Calculated properties

Pb4SnSe2Te3 (R3m); r2SCAN; volume: 32.1 Å3/atom
MnGa2Se4 (I-42m); PBEsol0; volume: 24.2 Å3/atom; vs experiment: MnGa2Se4 (I-4): volume = 24.76 Å³/atom (diffraction)
SnPtGe (F-43m); PET-OMAD-S (machine-learned potential); volume: 20.3 Å3/atom
triclinic ordered AgIn0.5Al0.5OSe (P1); PBEsol (remark: doubtful: it relaxed to a cell whose proportions differ from the given one's by over 8%); volume: 19.0 Å3/atom
rhombohedral BeCdZn2Se4 (R3m); PBEsol; volume: 22.3 Å3/atom
SrLa2TiO6 (R-3); r2SCAN; volume: 14.7 Å3/atom
tetradymite-type Sb2SeTe2, 1 GPa; r2SCAN+D3(BJ); volume: 30.0 Å3/atom; vs experiment: Sb2SeTe2 (R-3m) at ambient pressure: volume = 30.32 Å³/atom (302 K, diffraction)
GeSi3 (I-42d); LC-ωPBE; volume: 20.0 Å3/atom
cubic ordered NaBr0.25Cl0.75 (Pm-3m); SOGGA; volume: 22.8 Å3/atom
rhombohedral ordered Mg0.4Zn0.6O (R3m); MACE-MPA-0 (machine-learned potential); volume: 12.3 Å3/atom
cubic Be2Cu (Fd-3m); r2SCAN; volume: 8.8 Å3/atom
rhombohedral ordered In0.2Ga0.8P0.4Sb0.6 (R3m); r2SCAN; volume: 26.4 Å3/atom
Hf3TaO (Pm-3m); AM05; volume: 16.9 Å3/atom
orthorhombic Pt2CuZn (Pmmm); MACE-MPA-0 (machine-learned potential); volume: 14.2 Å3/atom
As4S5 (P21/m), at 1 GPa; rVV10; volume: 24.3 Å3/atom; vs experiment: As4S5 (P21/m) at ambient pressure: volume = 25.16 Å³/atom (diffraction)
tetragonal NiAu3 (I4/mmm); LDA; volume: 15.0 Å3/atom
cubic Rb2PoCl6 (Fm-3m); PBEsol+SOC; volume: 30.6 Å3/atom
monoclinic RhPt2Zn (C2/m); r2SCAN+rVV10+SOC; volume: 14.2 Å3/atom
trigonal Cr2MoVN4 (P3m1), under biaxial strain of +2.4% in the (0001) plane; LDA; volume: 8.7 Å3/atom
tetragonal TaPd2Ni (P4/mmm); r2SCAN+rVV10; volume: 14.2 Å3/atom
monoclinic CsRbLi2HfSe4 (P2); r2SCAN+D3(BJ); volume: 30.1 Å3/atom
monoclinic Sb2Se2Te (C2/m); LDA; volume: 26.9 Å3/atom; vs experiment: Sb2Se2Te (R3m): volume = 28.79 Å³/atom (diffraction)
zinc-blende GaSb (F-43m), -2% biaxial strain in the (001) plane; r2SCAN+D4; volume: 27.8 Å3/atom
orthorhombic Sr2RuRhFe2Si4 (C222); HSE06; volume: 17.6 Å3/atom
cubic germanium telluride (Fm-3m); PBEsol+SOC; volume: 25.9 Å3/atom; vs experiment: volume = 27.16 Å³/atom (diffraction)
YNi2Zn (R-3m); TPSS; volume: 16.1 Å3/atom
orthorhombic Sr2ZnO3 (Immm); LDA; volume: 14.2 Å3/atom
tetragonal Na2TlNbO4 (I-42m); r2SCAN; volume: 16.5 Å3/atom
orthorhombic Mg3Pt2Cu (Cmmm); AM05; volume: 15.3 Å3/atom
tetragonal Sr2ScO3Cl (P4/nmm); SevenNet-l3i5+D3(BJ) (machine-learned potential); volume: 16.8 Å3/atom
orthorhombic SbNO (I2_12_12_1); PET-OMAD-S (machine-learned potential); volume: 20.1 Å3/atom
orthorhombic TaPd2 (Immm); LDA; volume: 14.9 Å3/atom; vs experiment: volume = 15.36 Å³/atom (diffraction)